{"formula": "HgS", "sg": "P63/mmc", "xc": "PBE+D3(BJ)", "density [g/cm³]": 9.130, "mean distance to the nearest neighbour [Å]": 2.768, "lattice constant a [Å]": 3.839, "lattice constant c [Å]": 6.630, "shortest distance from Hg to another atom [Å]": 2.768, "measured": "HgS (red, P3121): density 8.09 g/cm³ (298 K)"}
{"formula": "Lu5Cr2In2Al2", "sg": "Pbam, orthorhombic", "xc": "GGA-PBE", "largest spin moment on one atom [μB]": 2.950}
{"formula": "In2Ga3As5", "sg": "Imm2", "case": "-2.4% biaxial strain in the (001) plane, other dimensions held", "xc": "GGA-PBE", "calculated band gap [eV]": 0.00, "measured": "Ga0.6In0.4As (alloy, F-43m): band gap 0.9 eV (polycrystal, direct, n-type, extrapolated to 0 K, optical absorption)"}
{"formula": "InAsNi2O6", "sg": "R3, rhombohedral", "case": "in the InSbNi2O6 lattice", "xc": "HSEsol", "calculated smallest direct gap [eV]": 2.274, "largest spin moment on one atom [μB]": 1.698}
{"formula": "Ga3PAsSb", "sg": "P3m1", "xc": "PET-OMat-S (machine-learned potential)", "shear modulus (Hill average) [GPa]": 35.12, "Young's modulus (Hill average) [GPa]": 87.30, "elastic constant C11 [GPa]": 106.5, "elastic constant C12 [GPa]": 33.32, "elastic constant C13 [GPa]": 27.19, "elastic constant C33 [GPa]": 120.8}
{"formula": "ordered Sn0.5Si0.5Pb2", "sg": "P3m1, trigonal", "case": "at 1.5 GPa", "xc": "PET-MAD-S 1.6 (machine-learned potential)", "volume [Å³/atom]": 35.1}
{"formula": "willemite-II Si3N4", "sg": "I-43d", "xc": "GGA-PBE", "energy relative to the P63/m structure [meV/atom]": 96.90}
{"formula": "MgZnAl4O8", "sg": "F-43m, cubic", "xc": "rigid-ion Morse (force field)", "longitudinal speed of sound in a polycrystal [km/s]": 8.945, "transverse speed of sound in a polycrystal [km/s]": 4.502, "elastic Debye temperature [K]": 713.2}
{"formula": "FeBC", "sg": "P63mc", "case": "+1% biaxial strain in the (11-20) plane", "xc": "PET-OMat-S (machine-learned potential)", "energy relative to the unstrained cell [meV/atom]": 1.886, "mean in-plane stress, positive in tension [GPa]": 3.974}
{"formula": "SnGeTiSiO8", "sg": "Imm2, orthorhombic", "xc": "r²SCAN", "hole mass (harmonic mean over directions) [m_e]": 1.551}
{"formula": "Hf5TiC2N4", "sg": "P-3m1", "xc": "GGA-PBEsol", "density of states within about 0.4 eV of the Fermi level [states/eV per atom]": 0.268}
{"formula": "Be4TiV", "sg": "F-43m, cubic", "case": "+2.4% isotropic strain within the (110) plane", "xc": "GGA-PBEsol", "density [g/cm³]": 3.496, "mean distance to the nearest neighbour [Å]": 2.342, "shortest distance from V to its first shell of neighbours [Å]": 2.595, "longest distance from V to its first shell of neighbours [Å]": 2.792, "strain normal to the (110) plane [%]": -1.106}
{"formula": "Li3Cu4NbO8", "sg": "C2/m, monoclinic", "case": "+2.4% strain along the [001] axis, no transverse cell relaxation", "xc": "GGA-PBEsol", "mean distance to the nearest neighbour [Å]": 1.992, "shortest distance from O to its first shell of neighbours [Å]": 1.945, "longest distance from O to its first shell of neighbours [Å]": 2.237}
{"formula": "TlGaAl2Sb4", "sg": "P-4m2, tetragonal", "xc": "PET-OMat-S (machine-learned potential)", "elastic constant C44 [GPa]": 30.50}
{"formula": "SrCaRu2O6", "sg": "I-42m, tetragonal", "xc": "GGA-PBEsol", "remark": "doubtful: it includes the strain energy of another functional's geometry", "formation energy [eV/atom]": -1.98}
{"formula": "V2TaMoC4", "sg": "C2/m, monoclinic", "xc": "r²SCAN", "remark": "doubtful: it includes the strain energy of another functional's geometry", "formation energy [eV/atom]": -0.44}
{"formula": "L12 FeNi3", "xc": "SCAN", "calculated band gap [eV]": 0.00}
{"formula": "GaNbC2", "sg": "P63mc", "case": "+3% biaxial strain in the (11-20) plane, other dimensions held", "xc": "MACE-MPA-0 (machine-learned potential)", "remark": "doubtful: it relaxed to a cell whose proportions differ from the given one's by over 8%; without LO-TO splitting", "highest zone-center phonon [cm-1]": 474}
{"formula": "ordered MnS0.5Te0.5", "sg": "P3m1, trigonal", "xc": "GGA-PBE", "remark": "not the ground state", "volume [Å³/atom]": 26.8}
{"formula": "Cs2NaBiI6", "sg": "P4/mmm, tetragonal", "case": "P4/mmm chemical order, 33% hetero-pairs", "xc": "PBE+D3", "energy relative to the Fm-3m order [meV/atom]": 60.69}
{"formula": "TaTiN2", "sg": "P-6m2, hexagonal", "xc": "vdW-DF-cx", "volume [Å³/atom]": 10.2}
{"formula": "Ti4AlN3", "sg": "P63/mmc, hexagonal", "case": "ε_[0001] = +1.5%, uniaxial", "xc": "PET-MAD-S 1.6+D3(BJ) (machine-learned potential)", "volume [Å³/atom]": 11.2, "measured": "unstrained Ti4AlN3 (P63/mmc): volume 11.33 Å³/atom (diffraction)"}
{"formula": "titanium dioxide", "sg": "P3221, trigonal", "case": "-2.4% isotropic strain within the (11-20) plane", "xc": "GGA-PBEsol", "energy relative to the unstrained cell [meV/atom]": 1.901, "mean in-plane stress, positive in tension [GPa]": -0.315}
{"formula": "TiAl3O6", "sg": "R3, rhombohedral", "xc": "rev-vdW-DF2", "density of states within about 0.2 eV of the Fermi level [states/eV per atom]": 0.475, "spin polarisation near the Fermi level [%]": 100, "largest spin moment on one atom [μB]": 0.866}
{"formula": "ZrTiSi2", "sg": "Pmmm", "case": "at 4 GPa", "xc": "PET-OMat-S (machine-learned potential)", "volume [Å³/atom]": 15.9}
{"formula": "CuMgSe2", "sg": "R3m", "xc": "RPBE", "volume [Å³/atom]": 25.7}
{"formula": "cubic bismuth stannate", "xc": "r²SCAN", "lattice constant a [Å]": 10.62, "density [g/cm³]": 8.498, "mean distance to the nearest neighbour [Å]": 2.130}
{"formula": "huntite-type LaFe3B4O12", "xc": "GGA-PBEsol", "remark": "not the ground state", "largest spin moment on one atom [μB]": 4.058}
{"formula": "CaMnAsBr", "sg": "Pmm2", "xc": "DFT-LDA", "remark": "not the ground state", "magnetic moment [μB/atom]": 1.23}
{"formula": "tungsten disulfide", "case": "2D sheet", "xc": "optB86b-vdW", "ionization potential [eV]": 5.86}
{"formula": "ordered Al0.5Ga0.5As", "sg": "P-4m2, tetragonal", "case": "in the AlGaP2 lattice", "xc": "PBE0@PBE", "calculated band gap [eV]": 2.49}
{"formula": "ordered Sn1.5Si1.5N4", "sg": "Pm, monoclinic", "case": "+2.4% (010) biaxial strain, out-of-plane dimension fixed", "xc": "HSE06@PBE", "calculated band gap [eV]": 2.42}